Pd3Ni5Ge2Si2 (P3m1); PET-OMat-S (machine-learned potential) (remark: without LO-TO splitting); maximum zone-center phonon frequency (no LO-TO splitting): 349 cm⁻¹
zinc-blende AlP (F-43m); PBE (remark: without LO-TO splitting); maximum zone-center phonon frequency (no LO-TO splitting): 427 cm⁻¹ [experiment: zone-centre TO phonon = 54.6 meV (300 K)]
CuSnO₂ (I4mm); MACE-MPA-0 (machine-learned potential) (remark: without LO-TO splitting); maximum zone-center phonon frequency (no LO-TO splitting): 466 cm⁻¹
Cs₂SnI₆ (Fm-3m); r2SCAN (remark: without LO-TO splitting); maximum zone-center phonon frequency (no LO-TO splitting): 158 cm⁻¹
AgCu₂Sn (P-6m2); PBEsol (remark: without LO-TO splitting); maximum zone-center phonon frequency (no LO-TO splitting): 207 cm⁻¹
RuFe (Cm); MACE-MPA-0 (machine-learned potential) (remark: without LO-TO splitting); maximum zone-center phonon frequency (no LO-TO splitting): 208 cm⁻¹
B2 CsCl, biaxial ε∥ = +0.75%, (111) plane; PBEsol (remark: without LO-TO splitting); maximum zone-center phonon frequency (no LO-TO splitting): 96 cm⁻¹ [experiment: CsCl (Pm-3m): highest zone-centre phonon = 101 cm⁻¹ (film, far-infrared transmission)]
ZnO, 2D slab; PBEsol (remark: without LO-TO splitting); maximum zone-center phonon frequency (no LO-TO splitting): 408 cm⁻¹
ScInN2 (R-3m); PBEsol (remark: without LO-TO splitting); maximum zone-center phonon frequency (no LO-TO splitting): 575 cm⁻¹
Mg2GeSiN4 (Pc); PET-OMat-S (machine-learned potential) (remark: without LO-TO splitting); maximum zone-center phonon frequency (no LO-TO splitting): 854 cm⁻¹
TaNbGa6 (P4/mmm); PBEsol (remark: without LO-TO splitting); maximum zone-center phonon frequency (no LO-TO splitting): 248 cm⁻¹
NiAl (R-3m), biaxial ε∥ = +1.6%, (0001) plane; r2SCAN (remark: without LO-TO splitting); maximum zone-center phonon frequency (no LO-TO splitting): 352 cm⁻¹
NiAg₃ (P4/mmm); EAM (force field) (remark: without LO-TO splitting); maximum zone-center phonon frequency (no LO-TO splitting): 207 cm⁻¹
zinc-blende ZnS (F-43m); MACE-MPA-0 (machine-learned potential) (remark: without LO-TO splitting); maximum zone-center phonon frequency (no LO-TO splitting): 251 cm⁻¹ [experiment: highest zone-centre phonon = 277 cm⁻¹ (Raman scattering at room temperature)]
SnSi₃ (P-4m2), biaxial ε∥ = +2%, (110) plane; r2SCAN (remark: without LO-TO splitting); maximum zone-center phonon frequency (no LO-TO splitting): 445 cm⁻¹
YBaCuCrO₅ (P4mm); CHGNet 0.3.0 (machine-learned potential) (remark: without LO-TO splitting); maximum zone-center phonon frequency (no LO-TO splitting): 504 cm⁻¹
B2 RuZr (Pm-3m); r2SCAN (remark: without LO-TO splitting); maximum zone-center phonon frequency (no LO-TO splitting): 189 cm⁻¹
InGa₃As₂Sb₂ (Cmm2); SevenNet-0 (machine-learned potential) (remark: without LO-TO splitting); maximum zone-center phonon frequency (no LO-TO splitting): 195 cm⁻¹
WMoO₆ (P4mm); PBE (remark: without LO-TO splitting); maximum zone-center phonon frequency (no LO-TO splitting): 990 cm⁻¹
TaNbP₂ (C2/m); MACE-MPA-0 (machine-learned potential) (remark: without LO-TO splitting); maximum zone-center phonon frequency (no LO-TO splitting): 422 cm⁻¹
Cr₃MnSe₄ (P2/m); PET-OMat-S (machine-learned potential) (remark: not the ground state; without LO-TO splitting); maximum zone-center phonon frequency (no LO-TO splitting): 230 cm⁻¹
L12 AlFe₃ (Pm-3m); MACE-MPA-0 (machine-learned potential) (remark: without LO-TO splitting); maximum zone-center phonon frequency (no LO-TO splitting): 311 cm⁻¹
LiMgC12 (P6/mmm); r2SCAN (remark: without LO-TO splitting); maximum zone-center phonon frequency (no LO-TO splitting): 1465 cm⁻¹
RuAl (P-6m2), on the lattice of RuIr; PBEsol (remark: without LO-TO splitting); maximum zone-center phonon frequency (no LO-TO splitting): 313 cm⁻¹
CuAu-I ordered InGaAs₂ (P-4m2); SCAN (remark: without LO-TO splitting); maximum zone-center phonon frequency (no LO-TO splitting): 247 cm⁻¹
CdO, sheet; LDA (remark: without LO-TO splitting); maximum zone-center phonon frequency (no LO-TO splitting): 386 cm⁻¹
alpha-PbF2 (Pnma); PBE (remark: without LO-TO splitting); maximum zone-center phonon frequency (no LO-TO splitting): 337 cm⁻¹ [experiment: PbF2 (Fm-3m): highest zone-centre phonon = 257 cm⁻¹ (300 K, Raman scattering)]
SnSi₃O₈ (P3); rigid-ion Morse (force field) (remark: without LO-TO splitting); maximum zone-center phonon frequency (no LO-TO splitting): 1082 cm⁻¹
BN (P-6m2), uniaxially strained by -0.5% along [11-20]; LDA (remark: without LO-TO splitting); maximum zone-center phonon frequency (no LO-TO splitting): 1436 cm⁻¹ [experiment: unstrained BN (hexagonal, AA' stacking, P63/mmc): highest zone-centre phonon = 1366 cm⁻¹ (Raman spectroscopy)]
CdHgZnS₃ (P3m1); Stillinger-Weber (force field) (remark: without LO-TO splitting); maximum zone-center phonon frequency (no LO-TO splitting): 444 cm⁻¹
rock-salt ScN (Fm-3m), -3% biaxial strain in the (001) plane; r2SCAN (remark: without LO-TO splitting); maximum zone-center phonon frequency (no LO-TO splitting): 398 cm⁻¹ [experiment: ScN (Fm-3m): highest zone-centre phonon = 340.7 cm⁻¹ (film, spectroscopic ellipsometry)]
ZnSe, biaxial ε∥ = -1%, (001) plane; PBEsol (remark: without LO-TO splitting); maximum zone-center phonon frequency (no LO-TO splitting): 213 cm⁻¹ [experiment: unstrained ZnSe (zinc blende, F-43m): highest zone-centre phonon = 205 cm⁻¹ (powder, 300 K, Raman scattering)]